Computed values

At the r2SCAN+rVV10 level, Sr2PdHg [Fm-3m] shows a V/N of 27.6 A^3/atom.
At the DFT (r2SCAN) level, CaCo2O4 [Pnma] shows a V/N of 9.3 A^3/atom.
According to r2SCAN+U, NiSnF4 [P-1] has a V/N of 13.4 A^3/atom.
In experiments on F2Zn (P42/mnm), the volume is 11.56 Å³/atom (293 K, diffraction). At the DFT (r2SCAN) level, rutile F2Zn [P4_2/mnm] shows a V/N of 11.5 A^3/atom.